{"compound": "Nb₁₄WPt", "space_group": "Cmmm", "system": "Mo(Nb) (site 3 of 6), substituted fraction x = 1/28", "method": "r2SCAN+SOC", "N(E) within ~0.4 eV of E_F [states/eV per atom]": 0.957}
{"compound": "SmMn₆Ge₆", "space_group": "P6/mmm", "method": "r2SCAN", "N(E) within ~0.4 eV of E_F [states/eV per atom]": 0.606, "spin polarization around the Fermi energy [%]": 9.95, "largest local spin magnetic moment μ_spin [μB]": 4.922}
{"compound": "Mo₈CP₃", "space_group": "P422", "method": "r2SCAN", "N(E) within ~0.4 eV of E_F [states/eV per atom]": 0.673, "mixing energy relative to Mo₂P and Mo₂C in the I4/mcm structure [meV atom⁻¹]": 43.90}
{"compound": "Co₂FeAl", "space_group": "Fm3̄m", "method": "HSE06", "N(E) within ~0.4 eV of E_F [states/eV per atom]": 0.419, "spin polarization around the Fermi energy [%]": -38.27, "largest local spin magnetic moment μ_spin [μB]": 3.164, "expt.": "CoFe0.5Al0.5 (Pm-3m): ordered moment 2.68 μB (film, 10 nm, for Fe, 300 K, XMCD sum rules)"}
{"compound": "SrAg3Se3", "space_group": "R-3", "method": "mBEEF", "N(E) within ~0.4 eV of E_F [states/eV per atom]": 0.681}
{"compound": "W₂RuIr", "space_group": "C2/m", "method": "MS-B86bl", "N(E) within ~0.4 eV of E_F [states/eV per atom]": 0.846}
{"compound": "Co₂AlSi₂", "space_group": "P3̄m1", "system": "Na(Si), 8.33% Na doping", "method": "LDA", "N(E) within ~0.4 eV of E_F [states/eV per atom]": 0.475}
{"compound": "LaNbPO", "space_group": "P4/nmm", "method": "WC", "N(E) within ~0.4 eV of E_F [states/eV per atom]": 0.398}
{"compound": "Ba₃Fe₂ZnO₉", "space_group": "P3̄m1", "method": "PBEsol", "N(E) within ~0.4 eV of E_F [states/eV per atom]": 0.333, "spin polarization around the Fermi energy [%]": -12.39, "largest local spin magnetic moment μ_spin [μB]": 2.295}
{"compound": "TiNb₂C", "space_group": "Pmn2₁", "method": "PBEsol", "N(E) within ~0.4 eV of E_F [states/eV per atom]": 0.636, "mixing energy relative to Nb₃C and Ti₃C in the Pmmn structure [meV atom⁻¹]": -6.656}
{"compound": "Rh₃NiAl₄", "space_group": "P4/mmm", "system": "Cu(Rh) (14-fold site), substituted fraction x = 1/12", "method": "HSE06", "N(E) within ~0.4 eV of E_F [states/eV per atom]": 0.242}
{"compound": "ordered Hf₀.₅Zr₀.₅Se₀.₅Te₁.₅", "space_group": "Cm", "system": "I(Te) (site 2 of 3), substituted fraction x = 1/18", "method": "rev-vdW-DF2", "N(E) within ~0.4 eV of E_F [states/eV per atom]": 0.285}